Computed values

* Cu3Al5 [Fmm2], on the lattice of Ag3Al5: r2SCAN meta-GGA average DOS within approximately ±0.2 eV of the Fermi level 0.371 states/eV per atom
* CoPdPt2N [P4/mmm], on the lattice of CoPdNi2N: r2SCAN meta-GGA average DOS within approximately ±0.2 eV of the Fermi level 0.663 states/eV per atom, spin polarization around the Fermi energy -21.72 %, largest atomic spin magnetic moment 1.728 μ_B
* TiTaPtAl$_{3}$ [Amm2, No. 38]: r2SCAN meta-GGA average DOS within approximately ±0.2 eV of the Fermi level 0.418 states/eV per atom, Drude ħω_p (rms average over x, y and z) 4.010 eV, direction-averaged ρλ 16.45 10⁻¹⁶ Ω m²
* LaSc$_{2}$Si$_{3}$ [P4/mmm, No. 123]: DFT (PBEsol) average DOS within approximately ±0.2 eV of the Fermi level 0.822 states/eV per atom, Drude ħω_p (rms average over x, y and z) 3.205 eV, in-plane Drude plasma frequency 2.605 eV, c-axis Drude plasma frequency 4.152 eV, direction-averaged ρλ 14.85 10⁻¹⁶ Ω m², ρ$_{0λ}$ within the basal plane 21.50 10⁻¹⁶ Ω m²
* Ta$_{2}$Mo$_{3}$VC$_{3}$ [P3m1, No. 156], fixed Ta$_{2}$Nb$_{3}$VC$_{3}$ cell: r2SCAN meta-GGA average DOS within approximately ±0.2 eV of the Fermi level 0.468 states/eV per atom
* MgRh$_{5}$ [P$\bar{6}$2m, No. 189], +1% biaxial strain parallel to (0001): N12 average DOS within approximately ±0.2 eV of the Fermi level 1.305 states/eV per atom, energy relative to the unstrained structure 3.601 meV per atom, mean biaxial stress (tension positive) 3.700 GPa
* Li$_{2}$In [I4/mmm, No. 139]: rev-vdW-DF2 average DOS within approximately ±0.2 eV of the Fermi level 0.266 states/eV per atom, ⟨v$_{F}$⟩ 9.803 10⁵ m/s
* AlB2-type MgB2 [P6/mmm]: r²SCAN-L average DOS within approximately ±0.2 eV of the Fermi level 0.229 states/eV per atom, ⟨v$_{F}$⟩ 8.243 10⁵ m/s
* GaAuBi$_{2}$ [R3m, No. 160], under 6 GPa: AM05 average DOS within approximately ±0.2 eV of the Fermi level 0.398 states/eV per atom, ⟨v$_{F}$⟩ 7.469 10⁵ m/s
* Pd$_{3}$In [Pm$\bar{3}$m, No. 221]: DFT (PBEsol) average DOS within approximately ±0.2 eV of the Fermi level 0.826 states/eV per atom, Drude ħω_p (rms average over x, y and z) 5.265 eV, direction-averaged ρλ 9.683 10⁻¹⁶ Ω m²
* NiCu$_{2}$Zn [Fm$\bar{3}$m, No. 225]: HISS average DOS within approximately ±0.2 eV of the Fermi level 0.282 states/eV per atom, ⟨v$_{F}$⟩ 11.48 10⁵ m/s, elastic stiffness constant C$_{11}$ 136.8 GPa, elastic stiffness constant C$_{12}$ 145.1 GPa, elastic stiffness constant C$_{44}$ 104.3 GPa
* Nb$_{6}$WPt [I4/mmm, No. 139]: DFT (PBEsol) average DOS within approximately ±0.2 eV of the Fermi level 0.759 states/eV per atom, arithmetic mean of the Voigt and Reuss shear moduli 71.72 GPa, Young's modulus E in the Hill approximation 193.7 GPa, elastic stiffness constant C$_{11}$ 320.7 GPa, elastic stiffness constant C$_{12}$ 170.2 GPa, elastic stiffness constant C$_{13}$ 159.8 GPa
* MgAg$_{2}$Zn [P4/mmm, No. 123]: HSE06 hybrid DFT average DOS within approximately ±0.2 eV of the Fermi level 0.221 states/eV per atom
* Cr$_{3}$N$_{2}$ [R$\bar{3}$m, No. 166]: r2SCAN meta-GGA average DOS within approximately ±0.2 eV of the Fermi level 0.700 states/eV per atom
* L10 NiPt [P4/mmm]: r2SCAN meta-GGA average DOS within approximately ±0.2 eV of the Fermi level 0.998 states/eV per atom, ⟨v$_{F}$⟩ 4.111 10⁵ m/s, spin polarization around the Fermi energy -62.06 %, largest atomic spin magnetic moment 0.947 μ_B [experiment: Ni0.5Pt0.5 (alloy, Fm-3m): ordered moment 0.28 μB (for Ni, magnetic diffuse neutron scattering)]
* BaLiSn [P6$_{3}$/mmc, No. 194]: DFT (PBEsol) average DOS within approximately ±0.2 eV of the Fermi level 1.137 states/eV per atom, arithmetic mean of the Voigt and Reuss shear moduli 10.06 GPa, Young's modulus E in the Hill approximation 26.34 GPa, elastic stiffness constant C$_{11}$ 57.03 GPa, elastic stiffness constant C$_{12}$ 18.89 GPa, elastic stiffness constant C$_{13}$ 17.37 GPa